Task: estimate the PBEsol result for a (110) slab of O4 Ta1 Y1 (space group Pmn2$_1$, #31) (9.7 Å thick film) (remark: doubtful: the cells may differ in a second way, such as a distortion that only some of them made, so their differences needn't come from the stated change).
Answer: surface energy 0.59 J/m²

Q: What does PBEsol give for In1 N4 Sc2 Y1 (space group P2/m, #10)?
A: The mean electron mass is 0.26 electron masses.

Task: estimate the PET-OMAD-S (machine-learned potential) result for Bi2 Rh2 Sr1 (space group P2$_1$/m, #11).
Answer: energy of formation -0.43 eV per atom

Q: What does optB88-vdW give for a substitutional Si impurity at the Sn site in romarchite (SnO) (substitution level 1/16) (remark: doubtful: it includes the strain energy of another functional's geometry)?
A: The substitution energy is 0.05 eV.

Task: estimate the PBEsol+DMFT result for Cl5 Cr2 F2 I1 Tl4 (space group C2/m, #12).
Answer: largest lasting moment of a d shell in the paramagnet 3.904 μB and largest instantaneous moment of a d shell 3.944 μB

Q: What does r2SCAN give for a (110) slab of Pd8 Sb1 Zn2 (space group C2/m, #12) (7.7 Å thick film)?
A: The density of states within about 0.2 eV of the Fermi level is 0.405 states/eV per atom.

Task: estimate the HISS result for Ag1 In1 Ni4 (space group F-43m, #216) (remark: not the ground state; doubtful).
Answer: density of states within about 0.4 eV of the Fermi level 0.561 states/eV per atom

Task: estimate the optB88-vdW result for a (110) slab of Ru3 Si2 Ta1 (space group P4/mmm, #123) (8.2 Å thick film).
Answer: density of states within about 0.2 eV of the Fermi level 0.567 states/eV per atom

Q: What does PBEsol+DMFT give for ScV2 (space group I4/mmm)?
A: The largest lasting moment of a d shell in the paramagnet is 0.243 μB, the largest instantaneous moment of a d shell is 1.952 μB and the mass enhancement of the quasiparticles is 1.264.

Task: estimate the EAM (force field) result for Co3 Cu3 Ni5 (space group Cm, #8).
Answer: volume 11.2 Å³ per atom

Q: What does r²SCAN+rVV10 give for a (010) slab of Ba1 Cl2 O6 (space group Fdd2, #43) (13.3 Å thick film)?
A: The calculated smallest direct gap is 5.892 eV.

Task: estimate the PBEsol result for a (110)-cut slab of Sn4 Sr3 Zn2 (~9 Å thick, indexed on the ordered crystal's axes, outermost Sn replaced by Ge).
Answer: work function 3.07 eV

Q: What does r2SCAN give for a (100) slab of Au3 Sn2 (space group Fdd2, #43) (8.6 Å thick film)?
A: The density of states within about 0.2 eV of the Fermi level is 0.332 states/eV per atom.

Task: estimate the HSE06 result for a (101) slab of Ca4 Ga2 N1 (space group I4$_1$/amd, #141) (9.3 Å thick film).
Answer: density of states within about 0.2 eV of the Fermi level 0.288 states/eV per atom

Q: What does LDA give for Cs1 H6 K1 Si1 (space group F-43m, #216)?
A: The calculated widest gap near the Fermi level is 1.754 eV and the calculated gap between filled and empty levels is 1.754 eV.

Q: What does SevenNet-0 (machine-learned potential) give for TaNb6 (space group I4/mmm)?
A: The bulk modulus is 179 GPa.

Q: What does r²SCAN+SOC give for Al3 Pt1 Ta1 Ti1 (space group Amm2, #38)?
A: The energy of formation is -0.59 eV per atom.

Task: estimate the SCAN+rVV10 result for MgPbSnS3 (space group P3m1) (remark: doubtful: the gap is so narrow that the bands may be inverted).
Answer: hole mass (harmonic mean over directions) 0.221 m_e

Task: estimate the PBEsol result for Ga1 Hf1 Pd1 Ru1 (space group I-4m2, #119).
Answer: bulk modulus 197 GPa

Task: estimate the r²SCAN+D3(BJ) result for Ga1 Hg1 I1 Te1 (space group P3m1, #156).
Answer: hole mass (harmonic mean over directions) 0.351 m_e

Task: estimate the PBEsol result for a substitutional Mn impurity at the Co site in Co1 Ga1 Mo1 (space group F-43m, #216) (substitution level 1/8) (remark: doubtful: the moment doesn't fit the electron count, so bands are partly filled on this k-mesh).
Answer: net spin moment of the cell 0.524 μB and largest spin moment on one atom 0.348 μB

Task: estimate the PBEsol+DMFT result for the (010) surface of ScTi2N2 (space group Immm) (4.1 Å film).
Answer: calculated band gap 0.00 eV

Q: What does r²SCAN+D3(BJ) give for a substitutional Li impurity at the Pd site (next to 4 Ag and 8 Pd) in Ag1 Pd4 (space group C2/m, #12) (substitution level 1/28)?
A: The density of states within about 0.4 eV of the Fermi level is 1.271 states/eV per atom.

Q: What does HSE06 give for a (110) slab of Pb2 Se1 Te1 (space group P4/nmm, #129) (9.4 Å thick film)?
A: The calculated smallest direct gap is 1.140 eV.
Experimentally, bulk PbSe0.5Te0.5 (alloy, Fm-3m) has a band gap of 0.3 eV (300 K, optical gap).

Q: What does HSE06 give for a neutral Al antisite on the Ag site in Ag1 Al7 Ca2 (space group P4mm, #99) (supercell of 40 atoms)?
A: The density of states within about 0.4 eV of the Fermi level is 0.204 states/eV per atom.

Q: What does HSEsol give for a neutral O vacancy (4-fold site) in Mn1 O6 Pt3 (space group Cmmm, #65) (supercell of 30 atoms) (remark: not the ground state)?
A: The calculated widest gap near the Fermi level is 0.262 eV, the calculated gap between filled and empty levels is 0.262 eV, the net spin moment of the cell is 13 μB and the largest spin moment on one atom is 4.342 μB.

Q: What does HSE06 give for Cs3 Cu1 F6 (space group P-1, #2)?
A: The calculated widest gap near the Fermi level is 3.971 eV, the calculated gap between filled and empty levels is 3.863 eV and the largest spin moment on one atom is 1.211 μB.

Task: estimate the PBEsol result for Ga1 La5 Se4 (space group I4/m, #87).
Answer: density of states within about 0.4 eV of the Fermi level 0.516 states/eV per atom

Task: estimate the r2SCAN result for a (110) slab of Hf4 Rh1 Zr1 (space group P4/mmm, #123) (4.5 Å thick film).
Answer: mean distance to the nearest neighbour 2.777 Å, distance between the film's outermost nuclei 2.163 Å and shortest distance between two atoms 2.609 Å

Q: What does r2SCAN give for a neutral Sn antisite on the Sb site in La4 Sb2 Sn1 (space group I-42d, #122) (supercell of 28 atoms)?
A: The mean outward shift of the defect site's first shell of neighbours is -0.002 Å and the largest shift of a host atom is 0.021 Å.

Q: What does r²SCAN+SOC give for Ag1 As8 Ba4 Cu4 Li3 (space group I-42m, #121) (remark: doubtful: it includes the strain energy of another functional's geometry)?
A: The energy of formation is -0.77 eV per atom.

Q: What does PBEsol give for a (100) slab of Ba1 Bi2 Ca1 Zn1 (space group Cmc2$_1$, #36) (7.1 Å thick film)?
A: The surface energy is 0.67 J/m².